Calculated properties

Formula & Symmetry & Functional & Bulk modulus [GPa] & experimental value \\
\hline
TlBiS2 & P6_3/mmc & DFT (r2SCAN) & 45 & TlBiS2 (R-3m): bulk modulus = 37.65 GPa (powder, equation of state under pressure) \\
As2S5 & Fdd2 & r2SCAN+rVV10 & 11 & - \\
Ti6O7 & Fm-3m & DFT (r2SCAN) & 241 & - \\
Ca3Pr4C2Br10 & C2/m & r2SCAN+rVV10 & 23 & - \\
Zr6AgAu2 & Fmmm & DFT (r2SCAN) & 121 & - \\
BaYHO2 & P4/mmm & DFT (r2SCAN) & 94 & - \\
YAgTe2 & P-42_1m & DFT (r2SCAN) & 45 & - \\
KTl3Cr2V2Cl10F2 & P1 & DFT (r2SCAN) & 25 & - \\